{"compound": "RbBO2", "space_group": "R-3c, rhombohedral", "method": "revTPSS", "cell volume per atom [Å^3/atom]": 16.8, "measured": "volume 16.12 Å³/atom (293 K, diffraction)"}
{"compound": "YAg", "space_group": "Pm-3m, cubic", "method": "HSE06+D3", "enthalpy of formation [eV per atom]": -0.33, "measured": "formation enthalpy -0.278 eV/atom"}
{"compound": "CeWO4Cl", "space_group": "Pc, monoclinic", "method": "RPBE", "cell volume per atom [Å^3/atom]": 17.4, "measured": "volume 15.78 Å³/atom (298 K, diffraction)"}
{"compound": "iridarsenite (IrAs2)", "system": "on the r2SCAN structure", "method": "PBE0", "theoretical band gap Eg [eV]": 1.94, "measured": "optical gap 1.0 eV (300 K, direct, approximate)"}
{"compound": "CoBr2", "space_group": "P-3m1, trigonal", "method": "r²SCAN+U+rVV10, Reuss's bound, as under hydrostatic pressure", "bulk modulus [GPa]": 22, "measured": "bulk modulus 24.9 GPa"}
{"compound": "monoclinic KClO3", "method": "PET-MAD (a learned potential that was trained on r²SCAN), at its own relaxed structure and not DFT's", "cell volume per atom [Å^3/atom]": 17.1, "measured": "volume 17.05 Å³/atom (diffraction)"}
{"compound": "Rb2CuCl4", "space_group": "Cmce, orthorhombic", "method": "vdW-DF3-opt2", "C33 [GPa]": 30.1, "C44 [GPa]": 15.0, "C66 [GPa]": 4.4}
{"compound": "zinc-blende GaP", "space_group": "F-43m", "method": "PET-MAD (a learned potential that was trained on r²SCAN), at its own relaxed structure and not DFT's", "enthalpy of formation [eV per atom]": -0.52, "measured": "formation enthalpy -24.4 kcal/mol (sphalerite, 298 K, dissociation pressure)"}
{"compound": "Ba3V2O8", "space_group": "R-3m, rhombohedral", "method": "HSE06+D3", "theoretical Eg^dir [eV]": 5.70, "measured": "optical gap 3.57 eV (powder, diffuse reflectance edge)"}
{"compound": "ZnAl2O4 spinel", "method": "SCAN", "shear modulus (isotropic average) [GPa]": 112, "Young's modulus (isotropic average) [GPa]": 286, "isotropic Poisson ratio ν": 0.280, "C11 [GPa]": 312, "C12 [GPa]": 168, "C13 [GPa]": 168, "measured": "shear modulus 95.1 GPa (gahnite, Voigt-Reuss-Hill average, Brillouin scattering), Young's modulus 242 GPa (spinel, ceramic, fully dense), C11 295 GPa (spinel, single crystal, 298 K, Brillouin scattering), C12 163 GPa (spinel, single crystal, 298 K, Brillouin scattering)"}
{"compound": "BaMnO3", "space_group": "P63mc", "system": "on the r2SCAN+U structure", "method": "CAM-B3LYP", "theoretical band gap Eg [eV]": 7.04}
{"compound": "Cs2TlAgBr6", "space_group": "Fm-3m", "method": "r²SCAN+D4", "lattice parameter along the a axis [angstrom]": 11.106, "measured": "a = 11.08 Å"}